DFT results

Compound & Space group & System & Theory & Calculated bandgap [eV] & experimental value \\
\hline
CuSrBaO$_2$Se & I4/mmm & +1% equibiaxial strain in (001) & WC & 0.00 & - \\
Mg$_2$Ca$_2$AsS$_2$Cl & Imm2 & - & HSE06 & 2.64 & - \\
BaAl2Se2Te2 & Cccm & - & DD-r2SCANH+SOC & 3.39 & - \\
GeZr$_2$O$_6$ & Cm & - & CAM-B3LYP & 7.66 & - \\
CdTlAsCl$_6$ & P312 & constrained to the TlCdSbCl$_6$ lattice & r²SCAN & 3.40 & - \\
Fe$_2$W & Fd$\bar{3}$m & - & r2SCAN+SOC & 0.00 & - \\
GeSiC2 & R3m & at 5 GPa & PBEsol & 0.17 & - \\
Cu$_2$Mg$_2$Sr & Fmmm & - & AM05 & 0.00 & - \\
In$_4$NAs$_3$ & Amm2 & constrained to the In$_4$NP$_3$ lattice & HSE12+SOC & 0.00 & - \\
Zn$_4$CdSe$_4$Te & Imm2 & at p = 1 GPa & HSE06 & 1.62 & - \\
Sn$_2$CaTe$_3$ & P$\bar{3}$m1 & - & DSH & 0.87 & - \\
Ga$_4$InP$_5$ & Imm2 & - & HSE06 & 2.19 & - \\
BaAg2As2 & P4/mmm & - & HSE06 & 0.00 & - \\
Al$_2$SSe$_2$ & I4$_1$md & - & r2SCAN+D4 & 3.08 & - \\
Mg$_3$SrS$_4$ & Cmmm & - & M06 & 4.12 & - \\
Ga$_2$AgSbTe$_2$ & I$\bar{4}$m2 & constrained to the AgGa$_2$AsTe$_2$ lattice & PBEsol & 0.00 & - \\
GaAuLaSr & F$\bar{4}$3m & - & WC & 0.00 & - \\
Ca$_2$NaPO & P4/mmm & - & r²SCAN & 1.37 & - \\
AlGa$_4$Ir$_4$B & C2/m & - & BEEF-vdW & 0.00 & - \\
Ga$_3$In$_2$P$_3$O$_3$ & Pmm2 & - & HSE06 & 1.39 & - \\
Hf2RuPd & Fm-3m & - & MS2 & 0.00 & - \\
YBaNO & P4/mmm & - & HSE06 & 0.92 & - \\
Sc3AlO & P63/mmc & - & HSE06 & 0.00 & - \\
frankdicksonite (BaF$_2$) & - & -1% equibiaxial strain in (001) & GLLB-SC & 12.69 & unstrained BaF2 (Fm-3m): band gap = 10.6 eV \\
Pb$_3$BaSbSe$_2$Br & Immm & - & LDA & 0.00 & - \\
Pt$_6$Fe$_3$Sc$_2$Zr & C2/m & - & HSE06 & 0.00 & - \\
monoclinic HfO2 & P21/c & +4.5% shear strain between [100] and [010] & HSE06 & 5.68 & unstrained HfO2 (P21/c): band gap = 5.9 eV \\
Au3Cu & P4/mmm & - & r²SCAN & 0.00 & Au3Cu (ordered L1_2, Pm-3m): band gap = 0 eV (metallic, no gap) \\
Ca$_2$SrBaO$_2$Te$_2$ & P3m1 & - & HSE06 & 2.74 & - \\
B1 NaH & - & - & WC & 3.66 & - \\
In$_2$Zn$_2$CdO$_6$ & R3m & - & r2SCANh & 1.77 & - \\
CuRbS & P6$_3$/mmc & - & HSE03 & 1.31 & - \\